Calculated properties

Formula, Space group, System, Functional, Average volume per atom [Å³ per atom], experimental value
Br3 C1 N1, Pnma, -, HSE06+D3, 27.4, -
Cr23C6-type Fe23B6, -, -, r2SCAN meta-GGA, 10.5, volume 10.74 Å³/atom (diffraction)
Mo2 Si3 Zr3, P63/mcm, ISPIN = 1, GGA-PBE, 17.1, -
Hf1 O6 U2, P21/m, -, r2SCAN meta-GGA, 12.8, -
Ca1 Pt5, P6/mmm, -, r2SCAN meta-GGA, 18.1, -
BaCu2O2, I41/amd, -, r2SCAN meta-GGA, 16.5, volume 16.48 Å³/atom (diffraction)
Ca2Ni5Zn5, Cmmm, -, r2SCAN meta-GGA, 14.9, -
Cs3 Na1 Te1, Pnma, ISPIN = 1, GGA-PBE, 78.8, -
Bi1 Br3 Pt1 Te5, Cc, -, r2SCAN+D4, 32.0, -
Ge1 In1 Te1, P-3m1, ISPIN = 1, r2SCAN+rVV10, 31.0, -
Be1 Cr1 F4 Hg1, P4/n, -, r2SCAN+U, 16.9, -
Au1 Pr1 Sn1, P63mc, -, r2SCAN meta-GGA, 25.5, -
Al1 P5 Si2, Cmc21, -, r2SCAN meta-GGA, 16.8, -
(C4H4N2)(C2I2), P-1, -, r2SCAN+D4, 15.5, "volume 15.73 Å³/atom (293 K, diffraction)"
LiCrSe2, I41/amd, -, GGA-PBE, 18.8, -
V3O4, Fdd2, -, r2SCAN+U, 10.2, -
Ag2 La1 Li1 Sb2, P-3m1, -, GGA-PBE, 23.8, -
B2 C2 Mg1, P-3m1, -, r2SCANh, 9.0, -
T-yttrium orthotantalate, -, -, HSE06 hybrid DFT, 12.3, YTaO4 (P2/c): volume 12.25 Å³/atom (diffraction)
Bi1 La1 Mn1 O1, P4/nmm, -, r2SCAN+rVV10, 22.1, -
Ag1 B2 O6 Pa1, R-3, -, r2SCAN meta-GGA, 12.6, -
HfZrFe4, F-43m, -, r2SCAN meta-GGA, 14.7, -
F1 Li5 Mg3 Mo1 O8, P1, -, r2SCAN meta-GGA, 9.0, -
Ge1 Te1 Tl1 Zr1, P4/nmm, -, r2SCAN meta-GGA, 24.5, -
Mn2NiPtSb2, P-4m2, -, r2SCAN meta-GGA, 18.5, -
Lu6Ni2Ga, Immm, -, r2SCAN meta-GGA, 22.4, -
Co1 O3 Tc1, R3c, -, r2SCAN+U, 10.6, -
CsScBr3, P63/mmc, -, r2SCAN meta-GGA, 33.3, -
Al4 O15 Sr6 Y2, C2, -, r2SCAN meta-GGA, 14.4, -
ytterbium dibromide (YbBr2), Pnma, -, r2SCAN+rVV10, 26.7, YbBr2 (Pnnm): volume 33.46 Å³/atom (diffraction)
boron monosulfide (BS), R-3m, -, GGA-PBE, 16.5, -
Co1 F6 H3, P-1, -, r2SCAN+U, 12.3, -